Simulation summary

Experimentally, Mo2C (phase not stated) has a work function of 4.74 eV.
Q: What does hybrid DFT (HSE06) give for the (11-20) surface of Mo2C (space group R-3m) (5.9 Å film)?
A: The work function φ is 4.0 eV.

Task: estimate the PBEsol+D3(BJ) result for Cu substituting for Ca in Ca3PBr3 (space group Pm-3m) (16.7% Cu).
Answer: calculated largest energy gap near the Fermi level 1.858 eV and calculated electronic gap between occupied and empty levels 0.000 eV

In the lab, Er (P63/mmc) shows a saturation moment per atom of 9.1 μB (low-temperature saturation magnetization).
Q: What does LDA+U give for hcp elemental erbium?
A: The magnetic moment per atom is 2.1 Bohr magnetons per atom.

Task: estimate the hybrid DFT (HSE06) result for a neutral Ti monovacancy (VTi) in TiMnTe<sub>4</sub> (space group P-3m1, No. 164) (24-atom host supercell).
Answer: near-Fermi-level density of states (DOS, window half-width ≈ 0.4 eV) 0.381 states/eV per atom, electron spin polarization in an energy window around E<sub>F</sub> 23.00 %, total magnetic moment per cell 11.73 μB and largest on-site spin moment 3.981 μB

Task: estimate the DFT (r2SCAN) result for CaHfIr (space group P4/nmm, No. 129).
Answer: near-Fermi-level density of states (DOS, window half-width ≈ 0.4 eV) 0.867 states/eV per atom

Task: estimate the r2SCAN+rVV10 result for a sheet of HfZrS2Te2.
Answer: work function φ 5.1 eV

Q: What does rev-vdW-DF2 give for a Cd substitutional on Ga (CdGa) in Sr<sub>5</sub>Au<sub>2</sub>Ga (space group Fmmm, No. 69) (1/4 substitution)?
A: The near-Fermi-level density of states (DOS, window half-width ≈ 0.4 eV) is 0.753 states/eV per atom.

Q: What does DFT-PBEsol give for BaPdInSn<sub>2</sub> (space group I4mm, No. 107)?
A: The C<sub>33</sub> is 95.22 GPa, the C<sub>44</sub> is 26.12 GPa, the Poisson's ratio from the Hill-averaged bulk and shear moduli is 0.312, the longitudinal acoustic velocity (polycrystalline average) is 3.598 km/s, the isotropic aggregate V<sub>S</sub> is 1.881 km/s and the θ<sub>D</sub> from elastic constants is 210.3 K.

Q: What does DFT (r2SCAN) give for La<sub>2</sub>SnO (space group P4/nmm, No. 129)?
A: The a is 4.774 angstrom, the cell parameter along the c axis is 9.358 angstrom, the calculated density is 6.423 g cm⁻³, the average nearest-neighbor distance ⟨d<sub>NN</sub>⟩ is 2.671 angstrom and the minimum nearest-neighbour distance is 2.385 angstrom.

Q: What does r2SCAN+D3(BJ) give for a neutral N vacancy (site 2 of 5) in Ga7AlN5P3 (space group Pm) (32-atom cell, from the pure elements) (remark: doubtful: it includes the strain energy of another functional's geometry)?
A: The formation energy E<sub>f</sub> is 2.1 eV.

Q: What does PET-MAD-S 1.6 (machine-learned potential) give for a (010)-oriented surface of ordered In<sub>0.6</sub>Al<sub>0.4</sub>P<sub>0.6</sub>Sb<sub>0.4</sub> (space group Cm, No. 8) (thickness t = 4.2 Å)?
A: The γ<sub>surf</sub> is 0.5 J/m^2.

Task: estimate the DFT (r2SCAN) result for an O substitutional on N (ON) in Sc<sub>2</sub>TiSnN (space group P4/mmm, No. 123) (1/6 substitution).
Answer: substitution energy -1.7 eV

Task: estimate the DFT-PBEsol result for Y<sub>2</sub>PdGe (space group Amm2, No. 38).
Answer: near-Fermi-level density of states (DOS, window half-width ≈ 0.2 eV) 0.523 states/eV per atom, Fermi velocity averaged over the Fermi surface 3.257 10⁵ m/s, modulus of rigidity (Hill average) 38.02 GPa, modulus of elasticity (Hill average) 99.68 GPa, Poisson's ratio from the Hill-averaged bulk and shear moduli 0.311 and longitudinal acoustic velocity (polycrystalline average) 4.547 km/s

Task: estimate the DFT (LDA) result for a neutral O monovacancy (VO) (next to 1 Al and 3 Ga) in ordered MgGa<sub>1.5</sub>Al<sub>0.5</sub>O<sub>4</sub> (space group R3m, No. 160) (28-atom cell, μ<sub>i</sub> = μ<sub>i</sub>(pure element)) (remark: doubtful: it includes the strain energy of another functional's geometry).
Answer: formation energy E<sub>f</sub> 6.2 eV

Q: What does LAK give for Ge substituting for Mg in AlB2-type MgB2 (space group P6/mmm) (1 in 8)?
A: The near-Fermi-level density of states (DOS, window half-width ≈ 0.4 eV) is 0.197 states/eV per atom.

Q: What does DFT (r2SCAN) give for a (100)-oriented surface of nickel disulphide (space group Pnnm, No. 58) (thickness t = 4.5 Å)?
A: The average nearest-neighbor distance ⟨d<sub>NN</sub>⟩ is 2.082 angstrom, the slab thickness between the outermost nuclei is 3.831 angstrom and the minimum nearest-neighbour distance is 2.030 angstrom.

In experiments on BaTiO3 (P4mm), the band gap is 3.23 eV.
Task: estimate the DD-r2SCANH result for barium metatitanate (space group P2<sub>1</sub>/m, No. 11).
Answer: calculated largest energy gap near the Fermi level 6.752 eV and calculated electronic gap between occupied and empty levels 6.752 eV

Q: What does DFT (r2SCAN) give for Zr<sub>3</sub>Ti<sub>3</sub>CoS<sub>2</sub> (space group P-62m, No. 189)?
A: The near-Fermi-level density of states (DOS, window half-width ≈ 0.4 eV) is 0.733 states/eV per atom, the modulus of rigidity (Hill average) is 83.90 GPa, the modulus of elasticity (Hill average) is 211.8 GPa, the C<sub>11</sub> is 242.6 GPa, the C<sub>12</sub> is 85.68 GPa and the C<sub>13</sub> is 109.4 GPa.

Task: estimate the DFT-PBEsol result for Pd<sub>4</sub>AuSn (space group C2/m, No. 12).
Answer: near-Fermi-level density of states (DOS, window half-width ≈ 0.2 eV) 0.425 states/eV per atom, modulus of rigidity (Hill average) 48.27 GPa, modulus of elasticity (Hill average) 133.0 GPa, Poisson's ratio from the Hill-averaged bulk and shear moduli 0.378, longitudinal acoustic velocity (polycrystalline average) 4.338 km/s and isotropic aggregate V<sub>S</sub> 1.923 km/s

Task: estimate the DFT (r2SCAN) result for MgBeZn2O4 (space group I-42m).
Answer: a 4.389 angstrom and cell parameter along the c axis 8.613 angstrom

Q: What does r2SCAN+SOC give for Cd substituting for Pt in fluorite-type PtAl2 (space group Fm-3m) (1 in 16) (remark: doubtful)?
A: The substitution energy is 3.2 eV.

Q: What does hybrid DFT (HSE06) give for a (010)-oriented surface of SrLaCuSe<sub>3</sub> (space group P2<sub>1</sub>/m, No. 11) (thickness t = 8.2 Å)?
A: The ionisation energy is 5.2 eV.

Task: estimate the SCAN+rVV10 result for a neutral Au vacancy (site 4 of 7) in Au12In3Bi (space group Amm2) (32-atom cell).
Answer: near-Fermi-level density of states (DOS, window half-width ≈ 0.4 eV) 0.289 states/eV per atom

Task: estimate the PBEsol+SOC result for a (010)-oriented surface of PrRuSi<sub>2</sub> (space group P2<sub>1</sub>/m, No. 11) (thickness t = 4.1 Å).
Answer: near-Fermi-level density of states (DOS, window half-width ≈ 0.2 eV) 2.097 states/eV per atom, largest on-site spin moment 2.028 μB and maximum on-site orbital magnetic moment (absolute value) 1.414 μB